First-principles data

At the r²SCAN+rVV10 level, monoclinic OsS2Br6 (C2/c) shows a formation energy from the elements of -0.1 eV atom⁻¹. According to r2SCAN meta-GGA, tetragonal CsK3Pd2H4 (P4/mmm) has a formation energy from the elements of -0.3 eV atom⁻¹. According to r2SCAN meta-GGA, tetragonal RaBa2FeO5 (I4/mcm) has a reaction energy for O2 evolution of 4.53 eV per molecule and a mass loss as O2 in the first decomposition step of 1.3 %. According to DFT (PBE), cubic TmPt2Al (Fm-3m) has a formation energy from the elements of -1.1 eV atom⁻¹. According to GW (G0W0@r²SCAN), monoclinic WMoO6 (P2_1/c) (start: r²SCAN) has a calculated bandgap of 3.1 eV. At the HSE06 hybrid DFT level, rhombohedral MgTiF6 (R-3) shows a calculated smallest direct gap of 7.05 eV. At the HSE06 hybrid DFT level, tetragonal Rb2K2PtH4 (I4/mmm) shows a calculated smallest direct gap of 2.05 eV. At the HSEsol level, monoclinic RbLuI4 (P2/c) shows a formation energy from the elements of -1.5 eV atom⁻¹. At the DFT (PBE) level, monoclinic NiSO4·H2O (C2/c) shows a formation energy from the elements of -1.1 eV atom⁻¹. At the r2SCAN meta-GGA level, tetragonal Ce3Ta2N6 (I4/mmm) shows a maximum magnetic moment on an individual atom of 0.84 μ_B and a magnitude of the spin polarisation P at the Fermi energy of 0.0 %. At the DFT (PBE) level, tetragonal CaNi2Si2 (I4/mmm) shows a density of 4.59 g/cc, a signed distance to the hull of all other phases (positive above) of -73 meV per atom, an atomization energy per atom of 4.75 eV atom⁻¹ and a DOS at the Fermi level of 0.58 per eV per atom. At the r2SCAN meta-GGA level, CsCl-type FeRh shows a G-modulus of 86 GPa and an elastic modulus of 229 GPa. As measured, FeRh (Pm-3m) has a Young's modulus of 170 GPa (measured Young's modulus).